Computed values

At the DFT (PBE) level, GeWO5 (I4mm) (under 8 GPa pressure) shows a computed energy band gap of 1.92 eV. At the AM05 level, Sr2PbSnO6 (I4/m) (under 6 GPa pressure) shows a computed energy band gap of 0.92 eV. According to DFT (PBEsol), In6AlPAs6 (Cm) ((010) plane strained biaxially by +1%) has a computed energy band gap of 0.00 eV. At the hybrid DFT (HSE06) level, BiSe (P63mc) shows a computed energy band gap of 0.00 eV. According to DFT (PBEsol), SbAuS3 (R3c) (under 0.5 GPa pressure) has a computed energy band gap of 0.00 eV. At the DFT (PBE) level, Al6P5As (Cm) (with the lattice vectors of Ga6P5As) shows a computed energy band gap of 0.53 eV. At the HSE06@PBE level, In4AlPAs4 (Cm) shows a computed energy band gap of 0.78 eV. According to DFT (r2SCAN), Pb2FeNbO6 (P4/mmm) (with the lattice vectors of Ba2FeNbO6) has a computed energy band gap of 0.00 eV. As measured, unstrained PbFe0.5Nb0.5O3 (perovskite, Cm) has a band gap of 2.67 eV (ceramic).